TiCoP (titanium cobalt phosphide) (Pnma, No. 62)
functional: PBE
largest single-site spin moment (m_max): 0.000 Bohr magnetons

VPBr, sheet, isotropic in-plane strain of +2%
functional: HSE06
remark: doubtful: a missing or small moment may come from starting with too little spin, or none
largest single-site spin moment (m_max): 0.000 Bohr magnetons

LaCrTeO6 (P312, No. 149)
functional: PBEsol
largest single-site spin moment (m_max): 2.689 Bohr magnetons
total energy with respect to the P-31c-ordered phase: -0.267 meV atom⁻¹

LiCo6Ge6 (lithium cobalt germanide) (P6/mmm, No. 191)
functional: PBE
largest single-site spin moment (m_max): 0.000 Bohr magnetons

Li2FeP2S6 (P312, No. 149), (0001) plane strained biaxially by +1%
functional: PBE
largest single-site spin moment (m_max): 3.404 Bohr magnetons

Ba2MnMoO6 (barium manganese molybdenum oxide) (Fm-3m, No. 225), (001) plane strained biaxially by +4.5%
functional: PW91
largest single-site spin moment (m_max): 3.716 Bohr magnetons
measured: unstrained Ba2MnMoO6 (cubic rock-salt-ordered double perovskite, Fm-3m): ordered moment = 4.04 μB (powder, for Mn, neutron diffraction)

CrPS4 (C2/m, No. 12), (001) plane strained biaxially by -1.5%
functional: LDA
largest single-site spin moment (m_max): 2.999 Bohr magnetons
energy relative to the unstrained structure: 3.715 meV atom⁻¹
average in-plane normal stress (+ tensile, − compressive): -2.154 GPa
measured: unstrained CrPS4 (C2/m): ordered moment = 2.8 μB (for Cr, 3 K, neutron powder diffraction)

CdMnTe2 (P-3m1)
functional: HSE06
largest single-site spin moment (m_max): 4.492 Bohr magnetons

NiO (nickel oxide) (R-3m, No. 166), (0001) plane strained biaxially by +3%
functional: BLYP
largest single-site spin moment (m_max): 1.344 Bohr magnetons
measured: unstrained NiO (rhombohedral, R-3m): ordered moment = 2 μB (for Ni, neutron diffraction)

NaMnO2 (sodium manganese oxide) (P-1, No. 2), (001) in-plane biaxial strain of -3.6%, no out-of-plane cell relaxation
functional: PBEsol
largest single-site spin moment (m_max): 2.969 Bohr magnetons
average in-plane normal stress (+ tensile, − compressive): -11.71 GPa
measured: unstrained NaMnO2 (P-1): ordered moment = 2.92 μB (for Mn, neutron powder diffraction)

BaMn3Ni6P5 (barium manganese nickel phosphide) (P63/mmc, No. 194)
functional: PBE
largest single-site spin moment (m_max): 0.000 Bohr magnetons

MnZrO3 (manganese zirconium oxide) (R-3, No. 148)
functional: PBE+U
largest single-site spin moment (m_max): 4.634 Bohr magnetons